Calculations on VCe₃O₆ (R3̄) with DFT-r2SCAN yield a volume of 15.0 Å³ per atom.
Calculations on Sc₆N₅ (C2/m) with r2SCAN with the coupling to phonons yield a Sommerfeld coefficient γ in r2SCAN of 6.10 mJ/(mol K²).
Calculations on the (120) face of wurtz-stannite MgCu₂SiS₄ with DFT-r2SCAN yield a surface energy of 0.35 J/m².
With DFT-PBEsol, we obtain for the (001) face of PdHf₂Sb₃ (P4̄m2) a work function of 4.74 eV.
Calculations on BiYO₄ (P2₁/c) with DFT-r2SCAN yield a shear modulus of 51 GPa and a Young's modulus of 138 GPa.
Calculations on Cd₂SbAs₂I (C2/c) with r2SCAN+rVV10 yield a density of 5.97 g/cm³, an energy above competing phases of -4 meV/atom and a cohesive energy of 2.43 eV/atom.
With Boltzmann equation in the hybrid HSE06, we obtain for Cu₂GdO₄ (C2/c) (remark: without scattering by spins) a ratio of the best direction's lattice thermal conductivity to the worst's at 300 K by the Boltzmann equation in HSE06 of 1.26, a lattice thermal conductivity in its worst direction at 300 K by the Boltzmann equation in HSE06 of 11.84 W/(m K) and a mean lattice thermal conductivity in HSE06 at 300 K of 13.85 W/(m K).
With DFT-r2SCAN, we obtain for Rb6KO (C2/c) a resistivity at 300 K of a square wire 8 nm wide in r2SCAN of 52.0 μΩ cm.
Calculations on Ca2MnTiO6 (P21/c) with r2SCAN+U yield a shear modulus of 113 GPa and a Young's modulus of 284 GPa.
With r2SCAN+rVV10, we obtain for Bi₄O₄Se₃ (Cm) a magnetic moment of 0.00 μB per atom.
Calculations on the (211) face of Ga₂GeSe (I4̄2d) with DFT-r2SCAN yield a surface energy of 0.68 J/m².
Calculations on Pb₄NaS₅ (Immm) with G0W0@r2SCAN yield a narrowing of the bands at the Fermi level by G0W0 from r2SCAN of -2 %, an occupied bandwidth by G0W0 from r2SCAN of 4.90 eV and a quasiparticle weight Z at the Fermi level by G0W0 from r2SCAN of 0.67.
In experiments on Mg2PN3 (Cmc21), the band gap is 5.3 eV (powder, N K-edge X-ray emission and absorption spectroscopy). With DFT-HSE06, we obtain for Mg₂PN₃ (Cmc2₁) a theoretical band gap of 5.11 eV.
Calculations on Sr2Rh2Zn (Immm) with DFT-r2SCAN yield a theoretical band gap of 0.00 eV.
Calculations on AlCuTeS (Cc) with r2SCANh yield a theoretical least direct gap of 2.50 eV, a theoretical band gap with spin-orbit coupling of 2.47 eV, a density of 4.62 g/cm³ and an energy above competing phases of 45 meV/atom.
Calculations on CdCu₂SiTe₂S₂ (C2) (gap: HSE06, wavelength: 589, thickness: 500) with an independent-particle absorption spectrum (r2SCAN, shifted to HSE06's gap) yield a theoretical height of the onset of absorption above the band gap of 0.12 eV, a refractive index at 589 nm of 3.17 and a birefringence at 589 nm of 0.109.
Calculations on B1 CaPo with derived from AMSET without the carriers' screening of phonons (r2SCAN's bands fitted to HSE06's, with spin-orbit coupling), and from the phonons' Boltzmann equation (r2SCAN) yield a peak figure of merit with electrons at 900 K for the lattice scaled from 300 K of 0.509.
With DFT-HSE06, we obtain for Al₂ZnSe₂S₂ (C2) a theoretical band gap of 3.54 eV.
Calculations on Mo4O4(PO4)5 (Cc) with DFT-HSE06 yield a theoretical least direct gap of 0.98 eV and a theoretical band gap with spin-orbit coupling of 0.98 eV.
With DFT-r2SCAN, we obtain for ZnGeAsP (Cc) (temperature: 300) a lattice thermal conductivity in its best direction at 300 K by the Boltzmann equation in r2SCAN of 23.47 W/(m K), a mean lattice thermal conductivity with one isotope of each element at 300 K by the Boltzmann equation in r2SCAN of 22.99 W/(m K), a share of the heat-carrying phonons' scattering that is by four-phonon collisions at 300 K by the Boltzmann equation in r2SCAN of 7.1 %, a free path beyond which half of the heat is carried at 300 K by the Boltzmann equation in r2SCAN of 240.6 nm, a lattice thermal conductivity along a at 300 K by the Boltzmann equation in r2SCAN of 22.14 W/(m K) and a lattice thermal conductivity along b at 300 K by the Boltzmann equation in r2SCAN of 20.77 W/(m K).
Calculations on the (301) face of PtMnO₄ (I4₁md) with DFT-r2SCAN (remark: may be polar) yield a surface energy of 1.67 J/m².
Calculations on tetradymite-type Bi2Te2Se (R-3m) (temperature: 600, bands: hse06, carriers: electrons, doping: 19) with perturbation theory (r2SCAN) yield an electronic permittivity, as AMSET was given it of 19.8.
With DFT-r2SCAN, we obtain for Hf₅Sc₃N₈ (R3̄m) a width of the clear window above the lowest plasmon of 0.27 eV, a width of the hyperbolic range of photon energy of 0.00 eV, a chroma C* of 47, a lightness L* of 96, a redness a* of -15 and a yellowness b* of 45.
Calculations on Pd6Cu7 (I4/mmm) with DFT-r2SCAN yield a volume of 13.1 Å³ per atom.